Computed values

Ca2LaNbO6 [R3], +2% biaxial strain in the (0001) plane by DFT (LDA) → volume 14 Å³ per atom
Al2B2GaN5 [R3m, rhombohedral] by DFT-PBEsol → volume 9 Å³ per atom
H2NNa [Pmmn, orthorhombic] by PET-MAD-S 1.6 (machine-learned potential) → volume 9 Å³ per atom [expt.: H2NNa (Fddd): volume = 11.79 Å³/atom (diffraction)]
Cu2Hf [P6/mmm, hexagonal], +2.25% biaxial strain in the (0001) plane by HSEsol → volume 15 Å³ per atom